First-principles data

[r2SCAN+SOC] Y3PtZn2 (space group P-3m1), (11-20) surface, 9.8 Å film: work function = 3.50 eV
[r2SCAN meta-GGA] In2Te (space group P-3m1): volume = 31.2 Å³/atom
[GGA-PBEsol] GaIn7As8 (space group I-4m2), Sn_In center (site 3 of 3), on 1 of 14 sublattice sites: lattice constant a = 8.583 Å, lattice constant c = 12.07 Å, mean distance from the doped site to its 4 nearest neighbours = 2.643 Å, change in volume per atom = 0.815 %
[HSE06 hybrid DFT] Ra2CaBi2 (space group Cc), Cs substituting for Ra (5-fold site), 1 in 12: calculated widest gap near the Fermi level = 1.028 eV, calculated gap between filled and empty levels = 0.000 eV
[DFT-LDA] Tl2HgGeTe4 (space group I-42m), (100) surface, 12.5 Å film: electron affinity = 4.75 eV
[r2SCAN+D3(BJ)] GaIn3TeSe3 (space group Pmn21), Ga_Se^{0} center (site 3 of 3), 32-atom host supercell: mean outward shift of the defect site's first shell of neighbours = 0.095 Å, largest shift of a host atom = 0.216 Å
[r2SCAN meta-GGA] PbFrF3 (space group Pm-3m), Al_Pb center, on 1 of 7 sublattice sites: lattice constant a = 4.756 Å, mean distance from the doped site to its 6 nearest neighbours = 1.830 Å, change in volume per atom = -5.968 %
[HSE06 hybrid DFT] titanium monoxide (space group P-62m), Co_Ti center (6-fold site), on 1 of 18 sublattice sites (remark: doubtful: the cell isn't fully relaxed): substitution energy = 3.56 eV
[GGA-PBEsol] Sn4IrNi3La2 (space group P-4m2), V_Sn^{0} center (site 1 of 3), 30-atom host supercell: density of states within about 0.4 eV of the Fermi level = 0.743 states/eV per atom
[vdW-DF3-opt1] LaZnAl (space group Pnma), (110) surface, 7.9 Å film (remark: doubtful: it includes the strain energy of another functional's geometry): surface energy = 1.41 J/m2
[PET-OMat-S (machine-learned potential)] tetragonal perovskite lead titanate, Cd_Ti center, on 1 of 8 sublattice sites: substitution energy = 8.11 eV
[HSE06 hybrid DFT] AuRb2Cl (space group R-3m), Se_Cl center, on 1 of 7 sublattice sites: lattice constant a = 4.897 Å, lattice constant c = 23.98 Å, mean distance from the doped site to its 6 nearest neighbours = 3.512 Å, change in volume per atom = 1.469 %
[HSE06 hybrid DFT] MgHN (space group Ama2), (110) surface plane, 5.3 Å thick film: surface energy = 1.00 J/m2
[MEAM (force field)] CoFe3Mn (space group Cm): volume = 11.7 Å³/atom
[GW (G₀W₀@r2SCAN)] α-cadmium diphosphide, Fe_P center (site 1 of 2), on 1 of 16 sublattice sites: calculated widest gap near the Fermi level = 1.461 eV, calculated gap between filled and empty levels = 1.461 eV; vs observed: undoped CdP2 (P43212): band gap 2.06 eV (single crystal, 300 K)
[HSE06+D3(BJ)] Sb2AsS2 (space group C2/m): calculated widest gap near the Fermi level = 0.653 eV, calculated gap between filled and empty levels = 0.653 eV